Simulation summary

[HSE06@PBE] tetragonal O4 Ta1 Y1 [I-4m2], (001)-plane biaxial strain: +2.4%, cell clamped out of plane: calculated smallest direct gap = 4.725 eV; vs measured: unstrained O4 Ta1 Y1 (C2/c): band gap 5.0 eV (transmittance)
[DFT (PBEsol)] cubic C7 Ge1 [P-43m]: calculated smallest direct gap = 2.294 eV
[SCAN] tetragonal Nb1 O6 Sr2 Ti1 [P4/mmm]: density of states within about 0.2 eV of the Fermi level = 0.193 states/eV per atom
[r2SCAN meta-GGA] orthorhombic B2 Mn1 Ta1 [Amm2], at the lattice parameters of VMnB₂: density of states within about 0.2 eV of the Fermi level = 0.391 states/eV per atom, mean Fermi velocity = 3.774 10⁵ m/s, spin polarisation near the Fermi level = 33.47 %, largest spin moment on one atom = 1.748 μB